{"formula": "ordered Ga0.75Al0.25Sb0.25As0.75", "sg": "Pmm2", "xc": "PET-OMAD-S (machine-learned potential)", "atomic volume [A^3/atom]": 24}
{"formula": "Cu2HgGeS2Te2", "sg": "Fmm2", "case": "(010) biaxial strain, ε = -0.8%", "xc": "PET-OMat-S (machine-learned potential)", "remark": "without LO-TO splitting", "highest phonon wavenumber at q = 0 (without LO–TO splitting) [cm-1]": 304}
{"formula": "Ga2AlPSb2", "sg": "I-4m2", "xc": "PET-OMat-S (machine-learned potential)", "VRH shear modulus G [GPa]": 14.92, "Young's modulus (Voigt–Reuss–Hill average) [GPa]": 41.53, "elastic constant C11 [GPa]": 83.28, "elastic constant C12 [GPa]": 58.20, "elastic constant C13 [GPa]": 45.10, "elastic constant C33 [GPa]": 111.3}
{"formula": "Sr2CoAuN", "sg": "P4/mmm", "xc": "PET-OMat-S (machine-learned potential)", "bulk modulus K [GPa]": 66}
{"formula": "IrPt4", "sg": "I4/m", "xc": "PBEsol", "mean density of states in a window of roughly ±0.4 eV centred on EF [states/eV per atom]": 1.379}
{"formula": "CrAu3", "sg": "Pm-3m", "case": "in the CrIr3 lattice", "xc": "HSE06", "net magnetization [μB/atom]": 1.2}
{"formula": "CsCl-type KH", "sg": "Pm-3m", "xc": "PBE0", "atomic volume [A^3/atom]": 19, "experiment": "KH (Fm-3m): volume 23.15 Å³/atom (diffraction)"}
{"formula": "Heusler ZrPd2Al", "sg": "Fm-3m", "case": "(001) biaxial strain, ε = +1%", "xc": "v2-sregTM", "mean density of states in a window of roughly ±0.2 eV centred on EF [states/eV per atom]": 0.689, "⟨vF⟩ [10⁵ m/s]": 3.802}
{"formula": "zinc blende ZnSe", "sg": "F-43m", "case": "-1.5% [001] uniaxial strain", "xc": "PBEsol", "atomic volume [A^3/atom]": 22, "experiment": "unstrained ZnSe (F-43m): volume 22.55 Å³/atom (diffraction)"}
{"formula": "BeSe", "sg": "P-3m1", "xc": "HSE06+D3(BJ)", "calculated direct gap Eg,dir [eV]": 5.165, "experiment": "BeSe (zincblende, F-43m): smallest direct gap 5.5 eV (direct gap at zone centre)"}
{"formula": "RbSnAs", "sg": "P3m1", "xc": "HSE06", "bulk modulus K [GPa]": 27}
{"formula": "Co2Si", "sg": "Fm-3m", "case": "(001) biaxial strain, ε = +1%", "xc": "LDA", "atomic volume [A^3/atom]": 12, "experiment": "unstrained Co2Si (Pnma): volume 10.89 Å³/atom (diffraction)"}
{"formula": "TiNbGaAl", "sg": "Pmmm", "xc": "r2SCAN", "unit cell dimension a [Å]": 3.911, "lattice parameter b [Å]": 4.004, "length of lattice vector c [Å]": 4.088, "volumetric mass density [g/cm^3]": 6.159, "average nearest-neighbour interatomic distance [Å]": 2.799}
{"formula": "Sr6S5Se", "sg": "C2/m", "case": "(001) biaxial strain, ε = +0.75%", "xc": "HSE06", "atomic volume [A^3/atom]": 28}
{"formula": "YPO2F2", "sg": "P-4m2", "xc": "r2SCAN", "ΔHf [eV atom⁻¹]": -2.5}
{"formula": "ordered SrScIn0.75Ga0.25", "sg": "I4mm", "case": "+2% [110] uniaxial strain", "xc": "HISS", "ΔE vs. the undeformed cell [meV per atom]": 2.794, "uniaxial stress (+ tensile, − compressive) [GPa]": 1.417}